First-principles data

compound, symmetry, system, functional, remark, volume [Å³/atom], measured
GeSiAs2O, Cc, -, MACE-MPA-0 (machine-learned potential), -, 21.8, -
trigonal Ga2PAs, P3m1, "(10-10) biaxial strain, ε = -3%", PBE+D3, -, 21.4, -
monoclinic silica, C2, "(001) biaxial strain, ε = -1%", DFT-LDA, -, 16.3, unstrained SiO2 (P3221): volume = 12.56 Å³/atom (diffraction)
Cu2SnP2Cl2, Fmm2, +2.4% uniaxial strain along [001], PBE+D3(BJ), -, 20.9, -
HfZrO4, R-3m, -, SevenNet-l3i5 (machine-learned potential), -, 11.1, -
Si3C2Ge, I-4m2, -, GGA-PBE, -, 13.4, -
orthorhombic WZrSi, Ima2, -, PET-OMAD-S (machine-learned potential), -, 16.3, -
trigonal PtSeTe, P3m1, "(10-10) biaxial strain, ε = -2.4%", optB88-vdW, -, 23.4, -
Ta2O5, Pmmn, -, GGA-PBEsol, -, 13.8, Ta2O5 (Pmmm): volume = 12.73 Å³/atom (diffraction)
orthorhombic CrNbN2, Pmm2, uniaxial strain ∥ [001]: +2.4%, GGA-PBEsol, -, 9.4, -
tetragonal SnHfO4, I4_1/a, -, PET-OMAD-S (machine-learned potential), -, 11.2, -
tetragonal Al7GaN8, P4/mmm, -, PET-OMat-S (machine-learned potential), -, 8.6, -
rhombohedral CuAl, R-3m, -, GGA-PBEsol, -, 13.4, CuAl (C2/m): volume = 14.03 Å³/atom (diffraction)
gallium antimonide, -, -, LAK, -, 30.6, -
CdZnO2, R3m, -, PET-OMAD-S (machine-learned potential), -, 13.8, -
Hf2ZrV2O10, R3m, -, PET-OMat-S (machine-learned potential), -, 10.3, -
cubic titanium orthosilicate, F-43m, -, SevenNet-l3i5 (machine-learned potential), -, 21.0, -
rhombohedral GaInNSb, R3m, -, PW91, -, 23.0, -
orthorhombic manganese telluride, Cmc2_1, -, MACE-MPA-0+D3(BJ) (machine-learned potential), doubtful, 31.4, MnTe (P63/mmc): volume = 25.20 Å³/atom (diffraction)
tetragonal Hf2SrBaO6, P4/mmm, "(110) biaxial strain, ε = +1.6%", PET-OMAD-S (machine-learned potential), -, 14.3, -
tetragonal MoWS6, P4/mmm, -, PET-OMAD-S (machine-learned potential), -, 24.9, -
cubic sodium hexafluoroantimonate, Fm-3m, -, GGA-PBE, -, 19.2, volume = 17.13 Å³/atom (diffraction)
W5Mo2, Fmmm, -1.5% biaxial strain in the (001) plane, PET-OMat-S (machine-learned potential), -, 15.8, -
SiGe2, P-3m1, -, DFT-LDA, -, 21.0, -